First-principles data

NiAs-type MoN [P63/mmc, hexagonal] by r2SCAN meta-GGA => unit cell dimension a 2.853 Å, lattice parameter c 5.675 Å, density 9.125 g/cm^3, average nearest-neighbor distance ⟨dNN⟩ 2.174 Å [experiment: MoN (phase not stated): density = 9180 kg/m³]
GeHf3O8 [P2/m, monoclinic] by GGA-PBE => density 8.494 g/cm^3, average nearest-neighbor distance ⟨dNN⟩ 2.010 Å, unit cell dimension a 6.331 Å, cell length b 6.737 Å, lattice parameter c 7.451 Å, interaxial angle β in the conventional cell 115.1 °
CaF2-type CoSi2 by r2SCAN meta-GGA => N(E) within ~0.2 eV of EF 0.321 states/eV per atom, Fermi velocity averaged over the Fermi surface 7.870 10⁵ m/s
GaInSbCl [P3m1, trigonal], at 3 GPa by vdW-DF-C09 => N(E) within ~0.2 eV of EF 0.342 states/eV per atom
GeSiO4 [Cmmm], +2% uniaxial strain along [100] by GW (G₀W₀@PBE) => calculated E_gap 5.39 eV
NaCs5Se3 [P-62m, hexagonal], on the lattice of Rb5NaSe3 by GGA-PBE => average nearest-neighbor distance ⟨dNN⟩ 3.202 Å, avg. 1NN shell distance (Cs site) 3.643 Å
Sn2Al2Sr3 [Immm, orthorhombic], +4.5% biaxial strain in the (001) plane by r2SCAN meta-GGA => calculated E_gap 0.00 eV
B3N2P [Amm2] by PBE+D3(BJ)+SOC => electron effective mass 0.24 m_0
Ti2SnCGe2 [P3m1, trigonal] by PBE+SOC => N(E) within ~0.2 eV of EF 0.570 states/eV per atom
ordered Si0.5Ge0.5F4 [C2/m, monoclinic] by PBE0 => calculated Eg^dir 7.591 eV
MgAl2CSi [P3m1], at 3 GPa by rSCAN => N(E) within ~0.2 eV of EF 0.132 states/eV per atom
MoSnInYS8 [I-4m2, tetragonal] by GGA-PBEsol (remark: doubtful) => N(E) within ~0.4 eV of EF 0.195 states/eV per atom
AlB2N2P [Cm] by PBE+D3(BJ) (remark: doubtful: the result may have an error that comes from the set-up or the analysis) => distance from aluminum to the furthest atom in its first coordination sphere 1.873 Å
Ge6S3SeTe2 [C2/m, monoclinic] by PET-MAD-S 1.6 (machine-learned potential) => V/N 23.0 A^3/atom
InGa2Al2N5 [R3m] by GGA-PBEsol => electron effective mass 0.18 m_0
monoclinic KO3Cl, +2.25% shear strain between [100] and [010] by GGA-PBEsol => static εr 5.1 [experiment: unstrained KO3Cl (P21/m): static permittivity = 5.1 (298 K, at 60 MHz)]
Li4AsH [I41/a], -1.5% uniaxial strain along [001] by revPBE => hole effective mass mh* harmonically averaged over directions 0.997 m_0, E_strain 0.119 meV/atom, tension-positive uniaxial stress -0.915 GPa
ZrHf2S6 [C2/m, monoclinic] by PBE+D3(BJ) => lowest Γ-point phonon frequency excluding acoustic modes (imaginary reported as negative) 54.94 cm⁻¹
GeSi2O6 [C222, orthorhombic], -1% uniaxial strain along [100] by r2SCAN meta-GGA => E_strain 0.571 meV/atom, tension-positive uniaxial stress -1.255 GPa
NiPtGe [P63/mmc, hexagonal], at 10 GPa by GGA-PBEsol => V/N 12.7 A^3/atom
InAuNi [P3m1, trigonal] by revPBE => N(E) within ~0.4 eV of EF 0.558 states/eV per atom
Co3PdGe2Si2 [Pm, monoclinic] by MACE-MPA-0 (machine-learned potential) => ΔHf -0.38 eV/atom
ordered CdS0.5Se0.5 [Pmn21, orthorhombic], +2.4% shear strain between [100] and [010] by DFT-LDA => E_strain 0.736 meV/atom, tangential stress 0.388 GPa
TiZrPb2O6 [P4mm, tetragonal] by GGA-PBE => unit cell dimension a 5.660 Å, lattice parameter c 4.472 Å, density 7.528 g/cm^3, average nearest-neighbor distance ⟨dNN⟩ 2.042 Å, minimum distance from O to its nearest neighbors 1.742 Å, distance from oxygen to the furthest atom in its first coordination sphere 2.106 Å
CdHfO3 [Cm] by GGA-PBE => density 8.727 g/cm^3, average nearest-neighbor distance ⟨dNN⟩ 2.112 Å, unit cell dimension a 13.88 Å, cell length b 3.305 Å, lattice parameter c 5.621 Å, interaxial angle β in the conventional cell 90.26 °
wurtzite AlSb [P63mc, hexagonal], started as wurtzite by WC => V/N 29.1 A^3/atom [experiment: AlSb (F-43m): volume = 28.86 Å³/atom (diffraction)]
MnTe [P63/mmc, hexagonal], -1.5% biaxial strain in the (0001) plane by GGA-PBE => V/N 23.8 A^3/atom [experiment: unstrained MnTe (Fm-3m): volume = 26.73 Å³/atom (diffraction)]
HfTiCN [P4/mmm, tetragonal] by r2SCAN meta-GGA => elastic-constant Debye temperature TD 687.4 K
Sn2Ag3Ni3 [Pm, monoclinic] by GGA-PBEsol => ΔHf 0.14 eV/atom
Ag5Pd5EuK [Cmm2, orthorhombic] by revPBE+U => V/N 21.2 A^3/atom
ordered In0.5Ga0.5P [P3m1, trigonal] by PBE0 => calculated Eg^dir 2.083 eV [experiment: In0.5Ga0.5P (alloy, F-43m): band gap = 1.85 eV (direct)]
TaC [R3m, rhombohedral] by DFT-LDA => N(E) within ~0.2 eV of EF 0.358 states/eV per atom, Fermi velocity averaged over the Fermi surface 3.212 10⁵ m/s